{"compound": "InVSe₄", "space_group": "No. 65", "system": "5 GPa", "method": "PET-OMat-S (machine-learned potential)", "atomic volume [Å3/atom]": 23.2}
{"compound": "In3GaSe4", "space_group": "Cmmm", "method": "r2SCAN", "atomic volume [Å3/atom]": 24.4}
{"compound": "CuAgBr₂", "space_group": "No. 160", "system": "[0001] axis strained uniaxially by -3%", "method": "PBEsol", "atomic volume [Å3/atom]": 25.1}
{"compound": "ZrHfO4", "space_group": "P-4m2", "method": "WC", "atomic volume [Å3/atom]": 11.0}
{"compound": "ordered Ta₀.₅Nb₀.₅Bi", "space_group": "No. 44", "method": "LAK", "atomic volume [Å3/atom]": 24.1}
{"compound": "SnC₇", "space_group": "No. 25", "system": "2 GPa", "method": "PET-MAD-S 1.6 (machine-learned potential)", "atomic volume [Å3/atom]": 7.7}
{"compound": "ordered Ge₁.₅Si₁.₅N₄", "space_group": "No. 146", "method": "PET-MAD-S 1.6 (machine-learned potential)", "atomic volume [Å3/atom]": 10.4}
{"compound": "ZrO₂", "space_group": "No. 137", "system": "+1.5% (110) biaxial strain", "method": "PBE", "atomic volume [Å3/atom]": 11.8, "observed": "unstrained ZrO2 (P42/nmc): volume 11.13 Å³/atom (diffraction)"}
{"compound": "ordered PbS₀.₂₅Se₀.₇₅", "space_group": "No. 25", "method": "rev-vdW-DF2", "atomic volume [Å3/atom]": 28.1}
{"compound": "α-quartz SiO2", "space_group": "P3221", "system": "-1.5% biaxial strain in the (11-20) plane", "method": "non-SCC DFTB (tight binding)", "atomic volume [Å3/atom]": 11.9, "observed": "unstrained SiO2 (P3121): volume 12.56 Å³/atom (diffraction)"}
{"compound": "Ti₂CoCu", "space_group": "No. 99", "method": "PBEsol", "atomic volume [Å3/atom]": 13.3}
{"compound": "GeSi₄C₄Sn", "space_group": "No. 44", "system": "+2% (001) biaxial strain", "method": "PBE", "atomic volume [Å3/atom]": 13.5}
{"compound": "NaLi₂F₃", "space_group": "No. 10", "method": "PBEsol", "atomic volume [Å3/atom]": 9.7}
{"compound": "ordered W₀.₇₅Mo₀.₂₅S₂", "space_group": "No. 44", "system": "[100] axis strained uniaxially by -2%", "method": "PET-MAD-S 1.6+D3(BJ) (machine-learned potential)", "atomic volume [Å3/atom]": 17.7}
{"compound": "NbIr3", "space_group": "Pm-3m", "method": "LDA", "atomic volume [Å3/atom]": 14.3, "observed": "volume 14.75 Å³/atom (diffraction)"}
{"compound": "ordered Sc₀.₅In₀.₅N", "space_group": "No. 164", "system": "[0001] axis strained uniaxially by -2.4%", "method": "PET-MAD-S 1.6 (machine-learned potential)", "atomic volume [Å3/atom]": 11.7}
{"compound": "MnFePdNi₅", "space_group": "No. 38", "system": "[010] axis strained uniaxially by -3.6%", "method": "MACE-MPA-0 (machine-learned potential)", "atomic volume [Å3/atom]": 11.9}
{"compound": "La₃Ni₅P", "space_group": "No. 74", "method": "PBE", "atomic volume [Å3/atom]": 18.1}
{"compound": "Zn₃S₂Se", "space_group": "No. 156", "system": "6 GPa", "method": "PBEsol", "atomic volume [Å3/atom]": 18.9}
{"compound": "NiCoCu₂In₂", "space_group": "No. 187", "method": "PET-OMat-S (machine-learned potential)", "atomic volume [Å3/atom]": 14.6}
{"compound": "MgTi₂O₄", "space_group": "No. 139", "method": "SevenNet-0 (machine-learned potential)", "atomic volume [Å3/atom]": 10.6}
{"compound": "Bi₄SSeTe₄", "space_group": "No. 12", "method": "LDA", "atomic volume [Å3/atom]": 31.0}
{"compound": "LaAlO₃", "space_group": "No. 140", "system": "16 GPa", "method": "PET-OMat-S (machine-learned potential)", "atomic volume [Å3/atom]": 10.3, "observed": "LaAlO3 (Pm-3m) at ambient pressure: volume 11.11 Å³/atom (diffraction)"}
{"compound": "GaAlAsSb", "space_group": "No. 156", "system": "2 GPa", "method": "MACE-MPA-0 (machine-learned potential)", "atomic volume [Å3/atom]": 25.7}